Computed values

orthorhombic Au3TaS2Te2 [Cmm2]
functional: LDA
remark: without LO-TO splitting
maximum zone-center phonon frequency (no LO-TO splitting): 378 1/cm

tetragonal AgO4I [I-42m]
functional: r2SCAN+rVV10
remark: without LO-TO splitting
maximum zone-center phonon frequency (no LO-TO splitting): 811 1/cm

cubic Pd3Au [Pm-3m], on the lattice of Cu3Au
functional: PET-OMat-S (machine-learned potential)
remark: without LO-TO splitting
maximum zone-center phonon frequency (no LO-TO splitting): 287 1/cm

orthorhombic PbSnSbH [Amm2]
functional: LDA
remark: without LO-TO splitting
maximum zone-center phonon frequency (no LO-TO splitting): 443 1/cm

Cd4ZnTe5 [Imm2]
functional: PBE
remark: without LO-TO splitting
maximum zone-center phonon frequency (no LO-TO splitting): 163 1/cm

AgGaSeTe [Fmmm]
functional: PET-OMat-S (machine-learned potential)
remark: without LO-TO splitting
maximum zone-center phonon frequency (no LO-TO splitting): 255 1/cm

orthorhombic W2MoSi6 [C222], -1.5% uniaxial strain along [001]
functional: MACE-MPA-0 (machine-learned potential)
remark: without LO-TO splitting
maximum zone-center phonon frequency (no LO-TO splitting): 452 1/cm

cubic gallium(III) phosphide
functional: CHGNet 0.3.0+D3(BJ) (machine-learned potential)
remark: without LO-TO splitting
maximum zone-center phonon frequency (no LO-TO splitting): 242 1/cm
experimental value: highest zone-centre phonon 364.2 cm⁻¹ (far-infrared ellipsometry)

trigonal lanthanum yttriate [P3m1], at 10 GPa
functional: PBEsol
remark: without LO-TO splitting
maximum zone-center phonon frequency (no LO-TO splitting): 521 1/cm

orthorhombic Y3NbO7 [Cmcm]
functional: MACE-MPA-0+D3(BJ) (machine-learned potential)
remark: without LO-TO splitting
maximum zone-center phonon frequency (no LO-TO splitting): 872 1/cm

In3I2Br [P-6m2]
functional: LDA
remark: without LO-TO splitting
maximum zone-center phonon frequency (no LO-TO splitting): 112 1/cm

orthorhombic ordered PbS0.25Se0.75 [Pmm2], started as Pmm2
functional: LDA
remark: without LO-TO splitting
maximum zone-center phonon frequency (no LO-TO splitting): 176 1/cm